With HSE06, we obtain for AgBaOH (P4/nmm, No. 129) a DOS within ~0.2 eV of EF of 0.046 states/eV per atom. Calculations on ordered In0.25Ga0.75TeI (P1, No. 1) with HSE06+D3(BJ) yield a theoretical band gap of 1.61 eV. Calculations on cubic magnesium peroxide ((001) biaxial strain, ε = -3%) with AM05 yield a theoretical minimum direct energy gap of 3.937 eV. Experimentally, MgO2 (Pa-3) has an optical gap of 4.41 eV (nanostructure, UV-Vis absorption). With GGA-PBEsol, we obtain for BaIr2O6 (P-31m, No. 162) a DOS within ~0.4 eV of EF of 0.608 states/eV per atom, a GH of 31.70 GPa, a polycrystalline Young's modulus (Hill) of 85.56 GPa, an elastic constant C11 of 205.8 GPa, an elastic constant C12 of 140.7 GPa and an elastic constant C13 of 51.42 GPa. Calculations on Sr3Al2As3P (C2, No. 5) (+1.2% strain applied along the [100] axis) with PBEsol+D3 yield a theoretical band gap of 1.16 eV. Calculations on TaNbW2 (Fm-3m) with mBEEF yield a ΔHf of -0.08 eV per atom. With PBEsol0, we obtain for Cs2MoOF5 (I4mm) (-1.2% biaxial strain in the (001) plane) a net magnetization of 0.11 μ_B/atom. With optB88-vdW, we obtain for Na3LuI6 (R3, No. 146) a theoretical band gap of 3.54 eV. With SevenNet-l3i5 (machine-learned potential), we obtain for KAgO (P4/nmm) a min. optical phonon freq. at Γ (imag. as negative) of -66.64 1/cm. Calculations on ZrAuBr6 (P-1, No. 2) with HSE06+D3(BJ) yield a ΔHf of -1.10 eV per atom. Calculations on Ba2SrO3 (P-3m1, No. 164) with PET-MAD-S 1.6+D3(BJ) (machine-learned potential) yield a GH of 46.10 GPa, a polycrystalline Young's modulus (Hill) of 115.9 GPa, an elastic constant C11 of 138.3 GPa, an elastic constant C12 of 47.36 GPa, an elastic constant C13 of 52.36 GPa and an elastic constant C33 of 135.3 GPa. Calculations on Re3S5Te (Cm) with LDA yield a DOS within ~0.2 eV of EF of 0.650 states/eV per atom.